First-principles data

According to PBE0, orthorhombic Ba$_3$Gd$_2$P$_4$S$_{16}$ in Pbcn, no. 60 (remark: in its own antiferromagnetic order) has a magnetic moment per atom of 0.00 Bohr magnetons per atom.
At the HSE06+D3 level, triclinic FeGe(OH)$_6$ in P1, no. 1 (remark: D3 may have made this false) shows a magnetic moment per atom of 0.14 Bohr magnetons per atom.
At the DFT (PBEsol) level, TaMn2 in P63/mmc (remark: in its own antiferromagnetic order) shows a magnetic moment per atom of 0.00 Bohr magnetons per atom.
According to MS2, rhombohedral Cr$_2$O$_3$ in R$\bar{3}$c, no. 167 (remark: in its own antiferromagnetic order) has a magnetic moment per atom of 0.00 Bohr magnetons per atom.
At the r2SCAN meta-GGA level, kagome metal CsTi$_3$Bi$_5$ shows a magnetic moment per atom of 0.00 Bohr magnetons per atom.
At the DFT (PBE) level, Ba2CoWO6 in Fm-3m (remark: in its own antiferromagnetic order) shows a magnetic moment per atom of 0.00 Bohr magnetons per atom. In experiments on it, the saturation moment per atom is 0.21 μB (in a saturating field, 1.6 K, pulsed-field magnetization).
At the BLYP level, rock salt GdN (remark: in its own antiferromagnetic order) shows a magnetic moment per atom of 0.00 Bohr magnetons per atom. As measured, it has a saturation moment per atom of 3.5 μB.
According to vdW-DF3-opt2, NbSe3 in P21/m has a magnetic moment per atom of 0.00 Bohr magnetons per atom.
At the vdW-DF-cx level, filled skutterudite Ru4CeP12 shows a magnetic moment per atom of 0.00 Bohr magnetons per atom.
At the vdW-DF-cx level, L10 FePt in P4/mmm (remark: in its own antiferromagnetic order) shows a magnetic moment per atom of 0.00 Bohr magnetons per atom. When it is measured, the net moment is 1.7 μB/atom.
At the MS2 level, trigonal Cr$_2$N in P$\bar{3}$1m, no. 162 (remark: in its own antiferromagnetic order) shows a magnetic moment per atom of 0.00 Bohr magnetons per atom.
According to HSE06 hybrid DFT, L12 ScPt$_3$ in Pm$\bar{3}$m, no. 221 has a magnetic moment per atom of 0.07 Bohr magnetons per atom.
According to DFT (PBE), cubic LaRu$_4$P$_{12}$ in Im$\bar{3}$, no. 204 has a magnetic moment per atom of 0.00 Bohr magnetons per atom.
At the SCAN level, CdCr$_2$Se$_4$ spinel shows a magnetic moment per atom of 0.86 Bohr magnetons per atom. In the lab, it shows a saturation moment per atom of 0.771 μB (spinel, 4 K).
According to B3LYP, orthorhombic CoFe$_2$O$_4$ in Imma, no. 74 has a magnetic moment per atom of 0.43 Bohr magnetons per atom. Experimentally, CoFe2O4 (spinel, Fd-3m) has a saturation moment per atom of 0.529 μB.
At the rev-vdW-DF2 level, CeIr2 in Fd-3m shows a magnetic moment per atom of 0.00 Bohr magnetons per atom.
At the DFT (PBEsol) level, monoclinic Tl$_2$CeP$_2$S$_7$ in P2$_1$/c, no. 14 shows a magnetic moment per atom of 0.08 Bohr magnetons per atom.
At the B3LYP level, pyrite-type NiS$_2$ in Pa$\bar{3}$, no. 205 (remark: in its own antiferromagnetic order) shows a magnetic moment per atom of 0.00 Bohr magnetons per atom.
According to MS2, D8m V$_5$Si$_3$ has a magnetic moment per atom of 0.00 Bohr magnetons per atom.
According to rVV10, orthorhombic TiOBr in Pmmn, no. 59 has a magnetic moment per atom of 0.00 Bohr magnetons per atom.
According to rVV10, Pt2B in P63/mmc has a magnetic moment per atom of 0.00 Bohr magnetons per atom.
According to DFT (PBEsol), tetragonal Fe$_2$As in P4/nmm, no. 129 (remark: in its own antiferromagnetic order) has a magnetic moment per atom of 0.00 Bohr magnetons per atom.
According to r2SCAN meta-GGA, tetragonal Mn$_{15}$Si$_{26}$ in I$\bar{4}$2d, no. 122 (remark: in its own antiferromagnetic order) has a magnetic moment per atom of 0.00 Bohr magnetons per atom.
At the vdW-DF3-opt2 level, tetragonal TiBe$_{12}$ in I4/mmm, no. 139 shows a magnetic moment per atom of 0.00 Bohr magnetons per atom.
At the HSE06+D3 level, HfRh3 in Pm-3m shows a magnetic moment per atom of 0.00 Bohr magnetons per atom.
According to HSE06+D3, rutile MnF2 in P42/mnm (remark: D3 may have made this false; in its own antiferromagnetic order) has a magnetic moment per atom of 0.00 Bohr magnetons per atom.
At the optB88-vdW level, monoclinic KYbW$_2$O$_8$ in C2/c, no. 15 shows a magnetic moment per atom of 0.08 Bohr magnetons per atom.
At the BLYP level, orthorhombic Fe$_3$Al$_2$Si$_4$ in Cmcm, no. 63 shows a magnetic moment per atom of 0.00 Bohr magnetons per atom.
According to r2SCAN0, BaFeF4 in Cmc21 (remark: in its own antiferromagnetic order) has a magnetic moment per atom of 0.00 Bohr magnetons per atom.
At the HSE06 hybrid DFT level, Sc3CrO6 in R-3 (remark: in its own antiferromagnetic order) shows a magnetic moment per atom of 0.00 Bohr magnetons per atom.
At the HSEsol level, ilmenite FeTiO3 in R-3 shows a magnetic moment per atom of 0.80 Bohr magnetons per atom.
According to r2SCAN+D4, cubic Cd$_2$Re$_2$O$_7$ in Fd$\bar{3}$m, no. 227 (remark: in its own antiferromagnetic order) has a magnetic moment per atom of 0.00 Bohr magnetons per atom.